{"formula": "Tl₂SnCl₆ (thallium hexachlorostannate)", "sg": "Fm3̄m", "case": "under biaxial strain of -3.6% in the (001) plane", "xc": "GW (G0W0@PBE)", "calculated direct band gap [eV]": 4.131}
{"formula": "Ag₃AsO₃", "sg": "R3c", "case": "under biaxial strain of +2% in the (0001) plane", "xc": "PBEsol", "calculated direct band gap [eV]": 2.095}
{"formula": "stishovite (silicon(IV) oxide)", "xc": "PBE0", "calculated direct band gap [eV]": 8.226, "experiment": "optical gap 8.75 eV (single crystal, 290 K, optical absorption threshold)"}
{"formula": "Ba₂OTe", "sg": "P3m1", "xc": "GLLB-SC", "calculated direct band gap [eV]": 3.509, "experiment": "Ba2OTe (P4/nmm): optical gap 3.0 eV (approximate value)"}
{"formula": "β-gallium mononitride", "xc": "PBEsol", "calculated direct band gap [eV]": 1.727, "experiment": "band gap 3.28 eV (zincblende)"}
{"formula": "AlBNP", "sg": "P-6m2", "xc": "HSEsol", "calculated direct band gap [eV]": 0.759}
{"formula": "rutile germanium(IV) oxide", "sg": "P4₂/mnm", "case": "-0.75% [001] uniaxial strain", "xc": "HSE06@PBE", "calculated direct band gap [eV]": 3.506, "experiment": "unstrained GeO2 (rutile, P42/mnm): band gap 4.6 eV (single crystal, spectroscopic ellipsometry)"}
{"formula": "LiPF₆ (lithium hexafluorophosphate)", "sg": "R3̄", "xc": "PBE+D3", "calculated direct band gap [eV]": 7.957}
{"formula": "Al₄PAs₃", "sg": "R3m", "xc": "PBEsol", "calculated direct band gap [eV]": 1.998}
{"formula": "HfTiO₄ (hafnium titanate)", "sg": "P2₁2₁2", "xc": "HSE06", "calculated direct band gap [eV]": 4.298}
{"formula": "Pb₂SnTiO₆", "sg": "Fm3̄m", "case": "6 GPa", "xc": "HSE06", "calculated direct band gap [eV]": 4.305}
{"formula": "CuGaW2O8", "sg": "P2", "case": "-3.6% uniaxial strain along [001]", "xc": "PBE0", "calculated direct band gap [eV]": 2.388}